Computed values

Task: estimate the PBE result for ordered Sn<sub>0.125</sub>Si<sub>0.875</sub>C (space group P3m1) (under uniaxial strain of -1.5% in the [11-20] direction).
Answer: unit cell dimension a 3.153 angstrom, c-axis lattice parameter 20.76 angstrom, crystal density 3.858 g cm⁻³, ⟨d<sub>NN</sub>⟩ 1.902 angstrom, shortest Sn–neighbor distance in the first coordination shell 2.050 angstrom and longest Sn–X distance (X = first-shell neighbor) 2.211 angstrom

Measurements on La2Cu2In (P4/mbm) find a = 7.808, c = 4.001 Å (X-ray diffraction).
Q: What does PBE give for La<sub>2</sub>Cu<sub>2</sub>In (space group P4/mbm)?
A: The unit cell dimension a is 7.915 angstrom, the c-axis lattice parameter is 3.928 angstrom, the crystal density is 7.014 g cm⁻³ and the ⟨d<sub>NN</sub>⟩ is 2.882 angstrom.

Q: What does PBE+D3(BJ) give for ordered InSe<sub>0.5</sub>S<sub>0.5</sub> (space group Pm) (-2.4% isotropic strain within the (001) plane)?
A: The unit cell dimension a is 6.687 angstrom, the unit-cell edge length b is 3.864 angstrom, the c-axis lattice parameter is 16.81 angstrom, the crystal density is 5.252 g cm⁻³, the ⟨d<sub>NN</sub>⟩ is 2.563 angstrom and the shortest S–neighbor distance in the first coordination shell is 2.521 angstrom.

Q: What does PBEsol give for Ta2NbN3 (space group P-6)?
A: The unit cell dimension a is 5.188 angstrom, the c-axis lattice parameter is 2.896 angstrom, the crystal density is 12.22 g cm⁻³, the ⟨d<sub>NN</sub>⟩ is 2.074 angstrom, the shortest N–neighbor distance in the first coordination shell is 2.033 angstrom and the longest N–X distance (X = first-shell neighbor) is 2.165 angstrom.